First-principles data

compound, space group, case, method, volume [Å³ per atom], experiment
nickel silver tin antimonide (Ni3AgSn2Sb), Cm, pressurized to 16 GPa, SevenNet-l3i5 (machine-learned potential), 15.7, -
SiC, P-3m1, -, DFT-LDA, 10.5, SiC (R3m): volume = 10.35 Å³/atom (diffraction)
yttrium cobalt phosphide (Y2Co5P2), P4/mmm, -, GGA-PBEsol, 13.5, -
Hg3Mg3SSe5, P3m1, -, r2SCAN meta-GGA, 27.4, -
PdS2Br6, P-1, -, r2SCAN+rVV10, 28.3, -
Ti-Co-Pt-Al compound TiCoPtAl, Pmma, uniaxial [010] strain of -0.75%, SevenNet-0 (machine-learned potential), 14.1, -
yttrium cobalt bismuth antimonide (Y6CoBiSb), P-6, biaxially strained by +1% in the (10-10) plane, GGA-PBEsol, 26.4, -
TaNbSi3C5, P3m1, -, SevenNet-0 (machine-learned potential), 11.9, -
Kr, Im-3m, -, rVV10, 43.3, -
Ti-Ta compound Ti5Ta, P-62m, uniaxial [0001] strain of +2.4%, EAM (force field), 18.0, -
strontium lanthanum vanadium oxide (SrLaVO4), Cmcm, -, GGA-PBEsol, 13.1, -
CH3N3O2S, P-1, -, PET-MAD-S 1.6+D3(BJ) (machine-learned potential), 11.2, "volume = 11.45 Å³/atom (120 K, diffraction)"
yttrium indium oxide (Y6In3O2), I4/mmm, biaxially strained by +2.4% in the (001) plane, HISS, 25.3, -
CrVZrN3, P3m1, -, SevenNet-0 (machine-learned potential), 10.0, -
GePBr, P63mc, pressurized to 3 GPa, r2SCAN+D3(BJ), 21.5, -
In-Ni compound InNi4, Immm, -, GGA-PBEsol, 12.2, -
Cd5HgSSe5, R3, -, HSE06 hybrid DFT, 28.5, -
C5H4As2O3Se2, P-1, pressurized to 2 GPa, rVV10, 13.5, -
rubidium potassium indium antimonide (Rb2KIn3Sb2), R-3m, -, GGA-PBEsol, 33.9, -
InGa5P2Sb4, P3m1, -, GGA-PBEsol, 26.6, -
WSbBi, I4/mmm, -, r2SCAN+rVV10, 25.7, -
Zr-V-Al compound Zr2VAl3, R-3m, "AFM, alternating (10-11) planes", GGA-PBEsol, 17.3, -
Li2Ba2PBi, P-6m2, -, GGA-PBEsol, 28.3, -
tetragonal MgF2, -, biaxially strained by +2% in the (110) plane, r2SCAN meta-GGA, 11.2, unstrained MgF2 (P42/mnm): volume = 10.87 Å³/atom (diffraction)